At the PBE level, TiZr2O6 (Immm) (at 6 GPa) (remark: without LO-TO splitting) shows a highest zone-center phonon of 660 cm-1. According to r2SCAN, ThPd2Si2 (thorium palladium silicide) (I4/mmm, tetragonal) (+1.6% equibiaxial strain in (001)) (remark: without LO-TO splitting) has a highest zone-center phonon of 410 cm-1. When unstrained InSb (zinc blende, F-43m) is measured, the highest zone-centre phonon is 180 cm⁻¹ (Raman spectroscopy). At the PBEsol level, wurtzite InSb (P63mc) (+0.75% uniaxial strain along [1-100]) (remark: without LO-TO splitting) shows a highest zone-center phonon of 174 cm-1. At the PET-OMat-S (machine-learned potential) level, ordered PbSe0.5Te0.5 (R-3m, rhombohedral) (-1% equibiaxial strain in (0001)) (remark: without LO-TO splitting) shows a highest zone-center phonon of 124 cm-1.